Within HSE, Li₂BaGeS₄ [I4̄2m] (remark: without LO-TO splitting) is found to have a top zone-centre optical mode of 396 1/cm.
gamma-CoV2O6 [P-1] was studied in r2SCAN+U (remark: without LO-TO splitting), where its top zone-centre optical mode equals 991 1/cm.
rock-salt BaO [Fm-3m] was studied in r2SCAN0 (remark: without LO-TO splitting), where its top zone-centre optical mode equals 119 1/cm. Experiment gives BaO (Fm-3m) a highest zone-centre phonon of 146 cm⁻¹ (infrared TO mode).
Within r2SCAN+rVV10, ordered Mg₀.₄Cd₀.₂Zn₀.₄Te [C2] (remark: without LO-TO splitting) is found to have a top zone-centre optical mode of 260 1/cm.
Within r2SCAN+rVV10, chalcopyrite Ga₀.₅Al₀.₅As [I4̄2d] (remark: without LO-TO splitting) is found to have a top zone-centre optical mode of 369 1/cm.
Ba₂ZnTeO₆ [Fm3̄m] was studied in r2SCANh (remark: without LO-TO splitting), where its top zone-centre optical mode equals 723 1/cm.
Within r2SCAN+U, FeVMoO₇ [P1̄] (remark: without LO-TO splitting) is found to have a top zone-centre optical mode of 1003 1/cm. When FeVMoO7 (P-1) is measured, the highest zone-centre phonon is 979 cm⁻¹ (powder, FT-Raman spectroscopy).
Within r2SCAN0, KCaBO3 [C2/c] (remark: without LO-TO splitting) is found to have a top zone-centre optical mode of 1242 1/cm.
Within HSE, Sr₂La₂O₅ [Cmce] (remark: without LO-TO splitting) is found to have a top zone-centre optical mode of 525 1/cm.
Zr6Nb2O17 [C2] was studied in r2SCANh (remark: without LO-TO splitting), where its top zone-centre optical mode equals 784 1/cm.
pyrochlore Ca₂Nb₂O₇ was studied in HSE (remark: without LO-TO splitting), where its top zone-centre optical mode equals 895 1/cm.
Au(NO₂)(NO₃)₄ [P2₁/c] was studied in r2SCANh (remark: without LO-TO splitting), where its top zone-centre optical mode equals 2473 1/cm.
Within r²SCAN, ZnSc₂O₄ [Fd3̄m] (remark: without LO-TO splitting) is found to have a top zone-centre optical mode of 633 1/cm.
Within r2SCANh, Bi₂Si₂O₇ [C2/m] (remark: without LO-TO splitting) is found to have a top zone-centre optical mode of 1060 1/cm.
Within PBE0, baddeleyite-type HfO₂ (remark: without LO-TO splitting) is found to have a top zone-centre optical mode of 775 1/cm. In experiments on HfO2 (P21/c), the highest zone-centre phonon is 774 cm⁻¹ (monoclinic, highest Raman-active mode, Raman spectroscopy).
Within r²SCAN, CaMg2F6 [C2/m] (remark: without LO-TO splitting) is found to have a top zone-centre optical mode of 564 1/cm.
Within PBE0, SmTmO₃ [Pnma] (remark: without LO-TO splitting) is found to have a top zone-centre optical mode of 652 1/cm.
Within HSE, Mo₃As₂O₁₂ [P2₁/c] (remark: without LO-TO splitting) is found to have a top zone-centre optical mode of 1058 1/cm.
La3In5O12 [Ia-3d] was studied in r2SCANh (remark: without LO-TO splitting), where its top zone-centre optical mode equals 669 1/cm.
Ba4Ta2O9 [C2/c] was studied in HSE (remark: without LO-TO splitting), where its top zone-centre optical mode equals 833 1/cm.
Within r2SCAN+U, Ag₂NiMnO₄ [P2/m] (remark: without LO-TO splitting) is found to have a top zone-centre optical mode of 639 1/cm.
Within r2SCANh, YGG (Y₃Ga₅O₁₂) (remark: without LO-TO splitting) is found to have a top zone-centre optical mode of 764 1/cm.
Within HSE, ordered Mg₀.₂Zn₀.₈Se [P3m1] (remark: without LO-TO splitting) is found to have a top zone-centre optical mode of 337 1/cm.
Within r2SCAN+rVV10, Ag₂MgSiS₄ [I4̄2m] (remark: without LO-TO splitting) is found to have a top zone-centre optical mode of 510 1/cm.
Ca₂Hf₇O₁₆ [R3̄] was studied in r²SCAN (remark: without LO-TO splitting), where its top zone-centre optical mode equals 799 1/cm.
Within r2SCANh, Tb₂HgO₄ [C2/m] (remark: without LO-TO splitting) is found to have a top zone-centre optical mode of 687 1/cm.
Sr2GeO4 [Pna21] was studied in HSE (remark: without LO-TO splitting), where its top zone-centre optical mode equals 816 1/cm.
Within r²SCAN, ZnAl2GeN4 [I-42m] (remark: without LO-TO splitting) is found to have a top zone-centre optical mode of 740 1/cm.
Ba2Hf7O16 [R-3] was studied in HSE (remark: without LO-TO splitting), where its top zone-centre optical mode equals 778 1/cm.
Within r²SCAN, Cu₂CdSiTeSe₃ [Cm] (remark: without LO-TO splitting) is found to have a top zone-centre optical mode of 393 1/cm.
CuAlTe2 [I-42d] was studied in B3LYP (remark: without LO-TO splitting), where its top zone-centre optical mode equals 311 1/cm.
Within r²SCAN, scheelite-type AgReO₄ (remark: without LO-TO splitting) is found to have a top zone-centre optical mode of 953 1/cm. When it is measured, the highest zone-centre phonon is 943 cm⁻¹ (powder, Raman).